Simulation summary

crystal; symmetry; case; theory; remark; result; experiment
triclinic C6H5FN2; P-1; pressure: 1.5 GPa; HSE06+D3(BJ); -; theoretical smallest direct gap 4.505 eV; -
alpha-lithium nitride; -; -; PET-OMAD-S (machine-learned potential); -; ΔE relative to Pm-3m -12.18 meV per atom; -
tetragonal UAsTe; I4/mmm; -; DFT-r2SCAN; -; magnetic moment 0.8 Bohr magnetons per atom; saturation moment per atom 0.43 μB (magnetization)
orthorhombic La4RuAu3 intermetallic; Pmm2; -; PBEsol+DMFT; -; "largest long-lived d-shell local moment in the paramagnetic state 0.100 μB; highest instantaneous on-site magnetic moment of the d electrons 1.478 μB; mass enhancement factor 1.029"; -
tetragonal TiCo4Ge3 (titanium cobalt germanide); I4/mmm; (001)-plane biaxial strain: -1.2%; DFT-PBEsol; -; "length of lattice vector a 4.030 Å; c 11.71 Å; density 8.754 g/cm^3; average nearest-neighbor distance 2.458 Å; smallest first-neighbour distance of titanium 2.507 Å; distance from Ti to its farthest first-shell neighbor 2.871 Å"; -
monoclinic platinum diselenide; P21/c; -; HSE12; -; theoretical E_gap 2.2 eV; PtSe2 (1T, P-3m1): band gap 0.62 eV (film, bilayer, scanning tunneling spectroscopy)
SmTlTe2; R-3m; -; DFT-PBEsol; -; "length of lattice vector a 4.484 Å; c 23.47 Å; density 7.438 g/cm^3; average nearest-neighbor distance 3.189 Å"; a = 4.52, c = 24.24 Å (α-NaFeO2 type), density 7.08 g/cm³ (α-NaFeO2 type, X-ray density)
monoclinic C29H23OP; Cc; pressure: 1 GPa; HSE06+D3(BJ); -; volume per atom 9 A^3/atom; C29H23OP (Cc) at ambient pressure: volume 10.57 Å³/atom (273 K, diffraction)
rhombohedral B5PAs3Sb; R3m; +1% (0001) biaxial strain, out-of-plane dimension fixed; r2SCAN+D3(BJ); -; directionally averaged hole effective mass (harmonic mean) 0.271 m_0; -
3R-GaAgO2; -; -; DFT-r2SCAN; -; volume per atom 12 A^3/atom; GaAgO2 (Pna21): volume 13.59 Å³/atom (293 K, diffraction)
InAl2P3; C2/m; -; TM; doubtful; electron effective mass m* 0.24 m_0; -
CoB; Pnma; +0.75% biaxial strain in the (100) plane; DFT-PBEsol; -; "optical reflectivity at a wavelength of 589 nm 61.54 %; RI at 589 nm 2.813; imaginary part of the refractive index at 589 nm 3.836; RI at 193 nm 2.106; imaginary part of the refractive index at 193 nm 1.985"; -
tetragonal TaPd2Cu intermetallic; P4/mmm; -; DFT (LDA); -; "near-Fermi-level density of states (DOS, window half-width ≈ 0.2 eV) 0.582 states/eV per atom; avg. Fermi velocity v_F 4.627 10⁵ m/s"; -
cubic LiNa2F4 (lithium sodium fluoride); Fd-3m; -; DFT-PBEsol; -; near-Fermi-level density of states (DOS, window half-width ≈ 0.4 eV) 1.827 states/eV per atom; -
orthorhombic C6H2Cl2N2O; P212121; -; rVV10; -; volume per atom 13 A^3/atom; -
monoclinic KInPo; P21/m; -; MVS; -; electron effective mass m* 0.20 m_0; -
LiAgGa2Sn2Se8; Imm2; -; DFT-r2SCAN; doubtful; directionally averaged hole effective mass (harmonic mean) 0.754 m_0; -
orthorhombic BiMoN3 (bismuth molybdenum nitride); Ama2; uniaxial [100] strain of -1%; DFT-HSE06; -; theoretical E_gap 1.3 eV; -
tetragonal Cs2Rb2Mg4Sb3As; I4mm; -; DFT-PBEsol; -; electron effective mass m* 0.30 m_0; -
α-magnesium sesquicarbide; -; pressure: 12 GPa; PET-OMat-S (machine-learned potential); -; volume per atom 11 A^3/atom; -
cubic SrMnGa3 intermetallic; Pm-3m; -; DFT-r2SCAN; -; magnetic moment 0.0 Bohr magnetons per atom; -
triclinic C18H12N2S2; P-1; pressure: 2 GPa; HSE06+D3(BJ); -; volume per atom 9 A^3/atom; -
tetragonal TiPdAu intermetallic; I4mm; -; SOGGA; without LO-TO splitting; highest optical phonon frequency at Γ 224 cm-1; -
TaPt2Se3Te3; Cm; at 4 GPa; DFT-HSE06; -; theoretical E_gap 0.0 eV; -